We ran DFT (r2SCAN) on ZnCoMo (#107) and found that its theoretical E_g is 0.00 eV.

When NbWS4 (Pm) is calculated with r2SCAN+rVV10, the Drude plasma energy ħΩ_p is 2.17 eV, the v_F,rms is 3.08 ×10⁵ m/s, the electrical resistivity times electron MFP is 33.2 ×10⁻¹⁶ Ω m², the lowest Drude plasma frequency is 0.37 eV, the largest principal value of ω_p is 3.02 eV and the product of resistivity and electron mean free path along the most favourable axis is 17.1 ×10⁻¹⁶ Ω m².

When Mg2RhPd (Fm-3m) is calculated with DFT (r2SCAN), the D(E_F) is 0.25 per eV per atom.

We ran DFT (r2SCAN) on YSc2Cu9 (R-3m) and found that its reflectance at 450 nm is 48 %, its reflectance at 550 nm is 59 %, its reflectance at 633 nm is 65 % and its reflectance at 650 nm is 67 %.

We ran r2SCAN+rVV10 on IrLa4Te2S (#10) and found that its abs. cross section per particle volume (small sphere in water, 400–700 nm) is 9.2 μm²/μm³ and its abs. cross section per particle volume (small sphere in water, 700–1350 nm) is 11 μm²/μm³.

When V5GeB2 (#140) is calculated with DFT (r2SCAN), the EFG tensor eigenvalue V_zz for Ge is 3.05 ×10²¹ V/m², the asymmetry parameter of the electric field gradient at Ge is 0.00, the magnitude of C_Q(Ge) is 14.5 MHz, the highest ν_NQR(Ge) is 2.41 MHz, the EFG tensor eigenvalue V_zz for B is 0.46 ×10²¹ V/m² and the asymmetry parameter of the electric field gradient at B is 0.08.

We ran r2SCAN+rVV10 on RaTe2 (#15) and found that its convex hull distance ΔE_hull is 31 meV atom⁻¹, its atomization energy per atom is 3.56 eV atom⁻¹, its volumetric mass density is 6.17 g cm⁻³ and its spin-orbit-corrected formation energy per atom is -1.328 eV atom⁻¹.

As measured, NiF2 (rutile, P42/mnm) has an ordered moment of 1.99 μB (powder, for Ni, neutron diffraction). When PdF2-type NiF2 (Pa-3) is calculated with r2SCAN+U, the largest on-site spin moment (sphere-integrated) is 1.76 μB, the mean spin splitting ⟨ΔE_s⟩ of the filled bands (topmost 1 eV) is 0.028 eV, the average spin splitting in the lowest 1 eV of unoccupied states is 0.009 eV and the energy of the most stable non-altermagnetic spin configuration with respect to the most stable altermagnetic one is 0.2 meV per magnetic atom.

We ran DFT (r2SCAN) on Au2SbP2 (#12) and found that its electronic density of states N(E_F) with SO coupling is 0.02 per eV per atom.

When VNiRhZn (P4mm) is calculated with DFT (r2SCAN), the shortest Ni–Zn distance is 2.49 Å, the shortest V–Ni distance is 2.53 Å and the shortest V–Rh distance is 2.54 Å.

We ran DFT (r2SCAN) on ZrAs (R3m) and found that its Zr 4d projected DOS at the Fermi level (states/eV per Zr atom) is 0.42, its As 4s projected DOS at the Fermi level (states/eV per As atom) is 0.003 and its As 4p projected DOS at the Fermi level (states/eV per As atom) is 0.026.

When lutetium hafnate (#12) is calculated with DFT (r2SCAN), the magnitude of C_Q(Hf) is 1018 MHz and the highest ν_NQR(Hf) is 214 MHz.